DFT results

formula, space group, theory, calculated least direct gap [eV], experimental value
tetradymite Bi2Te2S, R-3m, HSE06 hybrid DFT, 1.00, "band gap = 0.22 eV (polycrystal, from the Seebeck coefficient against temperature)"
BiTeO₃F, P2₁, r2SCAN+rVV10, 3.94, -